Simulation summary

Calculations on GaP (P6<sub>3</sub>mc, #186) (on the lattice of InP) with HSE03 yield a calculated energy band gap of 0.38 eV. Experimentally, GaP (F-43m) has a band gap of 2.24 eV (p-type).
Calculations on HfPtSe<sub>4</sub> (C2/m, #12) (+2% biaxial strain in the (100) plane) with HSEsol yield a calculated energy band gap of 0.54 eV.
Calculations on BaCaZr<sub>2</sub>O<sub>6</sub> (Imm2, #44) with PBE0 yield a calculated energy band gap of 5.95 eV.
With LDA, we obtain for hcp La (P63/mmc) (started as hcp) a calculated energy band gap of 0.00 eV. Experimentally, La (Fm-3m) has a band gap of 0 eV (a metal, no gap).
Calculations on MnP-type NiSi (Pnma) (-0.8% biaxial strain in the (010) plane) with LDA yield a calculated energy band gap of 0.00 eV. When unstrained NiSi (Pnma) is measured, the band gap is 0 eV (metallic, no gap).
Calculations on Cd<sub>3</sub>S<sub>2</sub>Se (Imm2, #44) with PBEsol yield a calculated energy band gap of 0.77 eV.
With HSEsol, we obtain for Zr2TiO6 (I4/mmm) a calculated energy band gap of 2.84 eV.
Calculations on ordered ZnSe<sub>0.5</sub>Te<sub>0.5</sub> (P3m1, #156) (-2.4% uniaxial strain along [0001]) with HSE06@PBE yield a calculated energy band gap of 1.43 eV. In the lab, unstrained ZnSe0.5Te0.5 (alloy, F-43m) shows a band gap of 2.3 eV.
Calculations on ordered Ga<sub>0.25</sub>Al<sub>0.75</sub>N (P-4m2, #115) (-1.2% biaxial strain in the (110) plane) with TASK yield a calculated energy band gap of 4.46 eV. When Ga0.25Al0.75N (alloy, wurtzite, P63mc) is measured, the band gap is 5.25 eV (film, 300 K, deep-UV photoluminescence).
Calculations on ErNb (P-6m2, #187) with r2SCAN+D3(BJ) yield a calculated energy band gap of 0.00 eV.
Calculations on KO3Br (R3m) (+4.5% shear strain between [0001] and [11-20]) with GW (G0W0 from PBE) (remark: doubtful: the step to a band edge, which was taken from another method's bands, may not hold here) yield a calculated energy band gap of 6.08 eV.
Calculations on CdZnSeTe (R3m, #160) (-3.6% biaxial strain in the (10-10) plane, other dimensions held) with PBE+SOC yield a calculated energy band gap of 0.58 eV.